Computed values

Al$_4$Co$_4$NbTaTi$_2$ (space group Cm) was studied in DFT (PBEsol), where its volume equals 14 Å³/atom. Ag6TaNbS8 (space group P-4m2) was studied in DFT (PBEsol), where its volume equals 26 Å³/atom. When Te (P3121) is measured, the volume is 33.77 Å³/atom (diffraction). Within HSE06 hybrid DFT, Te (space group P3$_1$21) is found to have a volume of 36 Å³/atom. Within CHGNet 0.3.0 (machine-learned potential), Cr$_2$ZrGe$_2$ (space group I4/mmm) (at 7.5 GPa) (remark: doubtful: it relaxed to a cell whose proportions differ from the given one's by over 8%) is found to have a volume of 15 Å³/atom. In experiments on unstrained AuSn (P63/mmc), the volume is 22.35 Å³/atom (diffraction). Within r2SCAN meta-GGA, delta-AuSn (space group P63/mmc) (+1.5% uniaxial strain along [0001]) is found to have a volume of 23 Å³/atom. In experiments on SnIr (P63/mmc), the volume is 19.05 Å³/atom (diffraction). SnIr (space group P2$_1$/c) was studied in HSE12s, where its volume equals 17 Å³/atom. W$_5$Ti$_2$ (space group C2/m) ([010] axis strained uniaxially by +0.8%) was studied in PET-OMat-S (machine-learned potential), where its volume equals 16 Å³/atom. Within SevenNet-0 (machine-learned potential), Al$_7$N$_2$P$_2$As$_3$ (space group Cm) is found to have a volume of 18 Å³/atom. NiAl$_2$ (space group I4/mcm) was studied in OFR2, where its volume equals 13 Å³/atom. Measurements on CoVSi (Pnma) find a volume of 12.23 Å³/atom (293 K, diffraction). Within MACE-MPA-0 (machine-learned potential), CoVSi (space group Pnma) is found to have a volume of 12 Å³/atom. As measured, unstrained ZnS (8-layer polytype, P63mc) has a volume of 19.71 Å³/atom (diffraction). Within HSE06 hybrid DFT, 6H-ZnS (space group P63mc) (-1% biaxial strain in the (10-10) plane) is found to have a volume of 20 Å³/atom. CuSn2Sb3 (space group Cc) (at 4 GPa) was studied in r2SCAN meta-GGA, where its volume equals 30 Å³/atom.